Simulation summary

According to PBEsol, lithium niobite (LiNbO₂) (at 4 GPa) has an a-axis length of 2.875 Å, a unit-cell parameter c of 10.26 Å, a density of 5.962 g/cm^3, a mean NN distance of 2.088 Å, a d_min(O–first shell) of 2.078 Å and a distance from O to its farthest first-shell neighbor of 2.118 Å. Measurements on LiNbO2 (P63/mmc) at ambient pressure find a = 2.9, c = 10.46 Å (experimental value quoted from earlier work).

According to r²SCAN, niobium hemicarbide (Nb₂C) (No. 164) (remark: doubtful) has an intraband plasma frequency ωp (E ∥ c) of 3.344 eV.

According to PBEsol, ZrCu2In (Fm-3m) has an electronic density of states near the Fermi level (within about 0.2 eV) of 0.331 states/eV per atom, an average electron speed at the Fermi level of 6.884 10⁵ m/s, a Voigt–Reuss–Hill shear modulus of 55.75 GPa, an E_VRH of 146.7 GPa, an elastic stiffness c11 of 177.0 GPa and an elastic stiffness c12 of 110.5 GPa.

At the PBEsol level, AgCu₂Al (No. 164) shows a Debye temperature ΘD from the average sound velocity of 331.9 K.